Calculated properties

Calculations on NbMn$_4$Cd in No. 216 with r2SCAN yield a volume of 16.7 Å³/atom. With r2SCAN, we obtain for YScTe in No. 129 a volume of 25.1 Å³/atom. With CHGNet 0.3.0+D3(BJ) (machine-learned potential), we obtain for orthorhombic CuGeO$_3$ (-1.5% [010] uniaxial strain) (remark: not the ground state) a volume of 11.8 Å³/atom. Experimentally, unstrained CuGeO3 (Pmma) has a volume of 11.98 Å³/atom (diffraction). With HSE06+D3(BJ), we obtain for Ti$_2$AsS$_2$ in No. 12 a volume of 17.2 Å³/atom. With HSE06, we obtain for Fe2Al3 in P-3m1 a volume of 15.2 Å³/atom. Calculations on Li$_2$InGaO$_4$ in No. 82 (under an applied pressure of 12 GPa) with r2SCAN yield a volume of 10.5 Å³/atom. With LDA, we obtain for Ga$_6$P$_5$As in No. 25 a volume of 20.0 Å³/atom. Calculations on vacancy-ordered double perovskite Rb$_2$SnBr$_6$ with r2SCAN yield a volume of 34.5 Å³/atom. Calculations on Si$_5$GeSn$_4$ in No. 119 (under an applied pressure of 8 GPa) with GFN1-xTB (tight binding) yield a volume of 24.0 Å³/atom. Calculations on Mg2GaPN4 in Pmn21 (+0.8% biaxial strain in the (001) plane) with r2SCAN yield a volume of 11.1 Å³/atom. With r2SCAN50+SOC, we obtain for Ba$_2$SrIn$_2$AsP$_3$ in No. 8 a volume of 28.4 Å³/atom. With PBEsol, we obtain for Lu$_3$N$_2$ in No. 166 a volume of 16.1 Å³/atom. Calculations on MgPdTe in No. 216 with LAK yield a volume of 22.4 Å³/atom. With PBEsol, we obtain for ScInN$_2$ in No. 166 a volume of 11.8 Å³/atom. With BLYP, we obtain for Sc$_2$AuIn in No. 123 a volume of 22.1 Å³/atom. With PBEsol, we obtain for Sc$_5$YO$_9$ in No. 157 a volume of 11.2 Å³/atom. With HSE06, we obtain for In$_4$Al$_4$NAs$_7$ in No. 160 a volume of 23.8 Å³/atom. Calculations on Nb$_7$Cu in No. 123 with HSE06 yield a volume of 17.2 Å³/atom. Calculations on RhIn2 in Cmc21 with r2SCAN yield a volume of 22.1 Å³/atom. With PBEsol, we obtain for NbAs in No. 109 (under biaxial strain of -1% in the (110) plane) a volume of 16.9 Å³/atom. In experiments on unstrained NbAs (I41md), the volume is 17.39 Å³/atom (diffraction). Calculations on Sr$_2$BiTaO$_6$ in No. 225 with PBEsol yield a volume of 15.3 Å³/atom. Calculations on BaSrBi$_2$O$_2$Se$_3$ in No. 8 with MACE-MPA-0 (machine-learned potential) yield a volume of 26.6 Å³/atom. Calculations on MnCo$_2$Sn$_3$ in No. 65 with r2SCAN+rVV10 yield a volume of 17.5 Å³/atom. Calculations on CdSiP$_2$ chalcopyrite (+1.2% [110] uniaxial strain) with PET-OMat-S (machine-learned potential) yield a volume of 21.8 Å³/atom. Calculations on CdZnSn$_2$Sb$_4$ in No. 82 with HSE06 yield a volume of 33.3 Å³/atom. Calculations on WC-type NbN in No. 187 with PET-OMat-S (machine-learned potential) yield a volume of 11.1 Å³/atom. Experiment gives NbN (P-6m2) a volume of 10.44 Å³/atom (diffraction). Calculations on Ge$_2$Zn$_3$O$_5$ in No. 8 with r2SCAN+rVV10 yield a volume of 13.0 Å³/atom. Calculations on Sr$_4$S$_3$Se in No. 221 with r2SCAN yield a volume of 28.4 Å³/atom. With r2SCAN, we obtain for Cd$_4$Zn$_2$Al in No. 139 a volume of 20.3 Å³/atom. Calculations on Si3Ge3N8 in Cc with PBEsol yield a volume of 11.4 Å³/atom. Calculations on Cu$_2$ZnSiS$_4$ in No. 31 (under an applied pressure of 10 GPa) with SevenNet-l3i5 (machine-learned potential) yield a volume of 16.6 Å³/atom. Experimentally, Cu2ZnSiS4 (Pmn21) at ambient pressure has a volume of 18.26 Å³/atom (296 K, diffraction). With PET-OMAD-S (machine-learned potential), we obtain for KHS in P21/m (+2.4% biaxial strain in the (001) plane) a volume of 23.2 Å³/atom.